Compound; Symmetry; Functional; Remark; Result; experiment
F2HKMg; Pmma; G0W0 with the Bethe-Salpeter equation (from r²SCAN); -; "calculated Eg^opt (G0W0+BSE) 7.31 eV; G0W0-BSE energy of the first direct exciton 7.31 eV; calculated Eb of the optical-gap exciton 1.17 eV"; -
HSeY; P-6m2; G0W0 with the Wannier-Mott model (from r²SCAN); estimated for the indirect exciton, with the direct one at 3.22 eV, and with the binding by the Wannier-Mott model; calculated Eg^opt (G0W0+BSE) 2.72 eV; -
LiBO2; Cmc21; G0W0 with the Bethe-Salpeter equation (from r²SCAN); -; "calculated Eg^opt (G0W0+BSE) 7.40 eV; G0W0-BSE energy of the first direct exciton 7.40 eV; calculated Eb of the optical-gap exciton 1.36 eV"; LiBO2 (P21/c): optical gap = 7.56 eV (vacuum-UV transmission cutoff)
Al2MgSb2Te2Zn; P2_1; G0W0 with the Wannier-Mott model (from r²SCAN); with the binding by the Wannier-Mott model; "calculated Eg^opt (G0W0+BSE) 2.56 eV; G0W0-BSE energy of the first direct exciton 2.56 eV"; -
NaSSbSe; Cc; G0W0 with the Wannier-Mott model (from r²SCAN); with the binding by the Wannier-Mott model; "calculated Eg^opt (G0W0+BSE) 2.05 eV; G0W0-BSE energy of the first direct exciton 2.11 eV"; -
F6GeO18S8Se2; P-1; G0W0 with the Bethe-Salpeter equation (from r²SCAN); -; "calculated Eg^opt (G0W0+BSE) 3.16 eV; G0W0-BSE energy of the first direct exciton 3.17 eV; calculated Eb of the optical-gap exciton 1.54 eV"; -
zinc-blende GaN; F-43m; G0W0 with the Wannier-Mott model (from r²SCAN); with the binding by the Wannier-Mott model; calculated Eg^opt (G0W0+BSE) 3.27 eV; band gap = 3.3 eV (zincblende, 0 K, direct)
CaLi2S4Si4; P-3m1; G0W0 with the Wannier-Mott model (from r²SCAN); with the binding by the Wannier-Mott model; "calculated Eg^opt (G0W0+BSE) 1.94 eV; G0W0-BSE energy of the first direct exciton 1.94 eV"; -